Computed values

Pb2BiTaO6 in Amm2, +1% biaxial strain in the (001) plane; MACE-MPA-0 (machine-learned potential); volume per atom: 17.6 Å³/atom
Ga4TeSe2S in P3m1; PBE+D3(BJ); a: 3.819 Å; cell length c: 15.87 Å; calculated density: 4.942 g cm⁻³; mean nearest-neighbour (NN) spacing: 2.474 Å; minimum first-shell distance around S: 2.420 Å; first-shell S bond distance (max.): 2.420 Å
BaCaNb2O6 in P4/mmm; DFT-PBEsol; ΔHf: -2.89 eV/atom
GeSi2N4 in P21/m, +1.6% biaxial strain in the (001) plane, other dimensions held; HSE06@PBE; calculated band gap Eg: 4.50 eV
SnGeSi4P8 in Pm; DFT-PBE; volume per atom: 21.9 Å³/atom
NaCl-type CeO, -1% biaxial strain in the (111) plane; DFT-PBE; ⟨vF⟩: 1.310 10⁵ m/s
AlN, -1% uniaxial strain along [0001]; DFT-PBEsol; lowest optical-branch frequency at the BZ center (negative for an imaginary mode): 237.2 1/cm; orientationally averaged electronic relative permittivity εr,∞: 4.569; long-wavelength refractive index n∞ averaged over polarisation directions: 2.138; optical birefringence (extraordinary minus ordinary): 0.051 [measured: unstrained AlN (P63mc): electronic permittivity 4.6; unstrained AlN (wurtzite, P63mc): refractive index 2.15 (300 K, infrared)]
rock-salt ZrN, -3% biaxial strain in the (001) plane; SCAN; calculated band gap Eg: 0.00 eV [measured: unstrained ZrN (NaCl type, Fm-3m): band gap 0 eV (a metal, no gap)]
Cu2Sb-type Mn2Sb; rVV10; volume per atom: 16.8 Å³/atom [measured: volume 18.17 Å³/atom (diffraction)]
LaBiAl2O6 in P4/mmm; MACE-MPA-0 (machine-learned potential); ΔHf: -2.81 eV/atom
ilmenite-type MnSnO3, -0.75% biaxial strain in the (0001) plane; DFT (r2SCAN); largest atomic spin magnetic moment: 4.526 μ_B; strain-induced change in total energy: 1.461 meV atom⁻¹; avg. in-plane stress (+ = tension): -2.449 GPa
PtPdNi4 in R-3m; EAM (force field) (remark: without LO-TO splitting); maximum zone-center phonon frequency (no LO-TO splitting): 260 1/cm
ZrW2TiSi4 in Pmm2; DFT-PBEsol; density of states N(E) averaged over approximately EF ± 0.2 eV: 0.412 states/eV per atom
rutile TiO2 in P42/mnm, +2% uniaxial strain along [100], other dimensions held; DFT-PBEsol (remark: without LO-TO splitting); maximum zone-center phonon frequency (no LO-TO splitting): 769 1/cm [measured: unstrained TiO2 (rutile, P42/mnm): highest zone-centre phonon 24.78 THz (B2g mode, Raman scattering)]
Co2Ag2Al3 in Cm, +1% uniaxial strain along [001]; EAM (force field) (remark: doubtful: it relaxed to a cell whose proportions differ from the given one's by over 8%); strain-induced change in total energy: 0.748 meV atom⁻¹; uniaxial stress σ (positive in tension): 1.534 GPa
CsCl-type CuZr, +1% uniaxial strain along [110]; DFT-PBEsol; volume per atom: 16.8 Å³/atom
SiO2 in P6322, -1.5% biaxial strain in the (11-20) plane; DFT-PBE (remark: doubtful: the cell may not be fully relaxed); a: 5.047 Å; calculated density: 2.109 g cm⁻³; mean nearest-neighbour (NN) spacing: 1.613 Å; minimum first-shell distance around Si: 1.604 Å; first-shell Si bond distance (max.): 1.624 Å; out-of-plane strain normal to (11-20): 0.291 % [measured: unstrained SiO2 (amorphous, fused quartz): density 2200 kg/m³ (298 K); unstrained SiO2 (β-tridymite (intermediate), P6322): a = 5.01 Å]
Mg6CuSn in Amm2, +2% biaxial strain in the (001) plane; DFT-PBE; volume per atom: 21.6 Å³/atom
InGaAl2N4 in Cm, -1% biaxial strain in the (001) plane; DFT-PBEsol; a: 11.78 Å; b: 3.191 Å; cell length c: 5.622 Å; calculated density: 5.207 g cm⁻³; mean nearest-neighbour (NN) spacing: 1.920 Å; minimum first-shell distance around Al: 1.863 Å
LuTaO4 in I-4m2; DFT (r2SCAN); calculated band gap Eg: 3.06 eV
PbSc2ZrO6 in R32; SevenNet-l3i5+D3(BJ) (machine-learned potential); ΔHf: -2.88 eV/atom
Co4Pd3Ni in Amm2, -1% biaxial strain in the (001) plane; DFT-PBEsol; density of states N(E) averaged over approximately EF ± 0.2 eV: 1.002 states/eV per atom; DOS spin polarization near EF: -70.65 %; largest atomic spin magnetic moment: 1.813 μ_B; strain-induced change in total energy: 2.962 meV atom⁻¹; avg. in-plane stress (+ = tension): -3.804 GPa
Eu3Pd6Sn5 in Pmmn; PBE+U; a: 4.604 Å; b: 13.74 Å; cell length c: 9.925 Å
In2NBr in P-6m2; rVV10; volume per atom: 26.6 Å³/atom